DFT results

SevenNet-0 (machine-learned potential) gives Ni4Pt4GeSi7 (space group Pm) ((001) biaxial strain, ε = -3.6%) a cell volume per atom of 13.6 Å3/atom.
HSE06@PBE predicts that antifluorite K2Te ([001], [110] shear strain component = +5.4%) has a calculated band-gap energy of 2.75 eV.
GGA-PBEsol gives Ni2PdCo (space group Pmm2) a cell volume per atom of 11.6 Å3/atom.
GFN1-xTB (tight binding) gives brookite TiO2 (space group Pbca) a cell volume per atom of 9.6 Å3/atom. In experiments on it, the volume is 10.72 Å³/atom (diffraction).